DFT results

With r2SCAN meta-GGA, we obtain for YCd₄PO₄ (space group P4/mmm, #123) ((001) in-plane biaxial strain of +1.6%) a ΔE vs. the undeformed cell of 5.824 meV per atom and a mean in-plane stress (negative in compression) of 3.438 GPa.
Calculations on Pd₃Ni₃Mn₂N₂ (space group P4mm, #99) (uniaxial strain ε = -1.6% along [001]) with SevenNet-l3i5 (machine-learned potential) yield a ΔE vs. the undeformed cell of 2.025 meV per atom and a uniaxial stress σ (positive in tension) of -3.384 GPa.
With PBE+D3(BJ), we obtain for 1T-HfSe₂ (space group P3̄m1, #164) ((0001) in-plane biaxial strain of +3%) a strain along the (0001) plane normal of -1.276 %.
Calculations on elpasolite K₂NaCrF₆ with LAK yield an atomic volume of 13.8 Å3/atom. In experiments on it, the volume is 14.17 Å³/atom (293 K, diffraction).